GFN1-xTB (tight binding) run on Al4P3As [Amm2] finished: bulk modulus = 70 GPa
PET-OMat-S+D3(BJ) (machine-learned potential) run on α-aluminum fluoride, keeping the GaF₃ lattice finished: bulk modulus = 26 GPa; vs lab value: unstrained AlF3 (R-3c): bulk modulus = 53.06 GPa (powder, 295 K, diamond-anvil X-ray diffraction)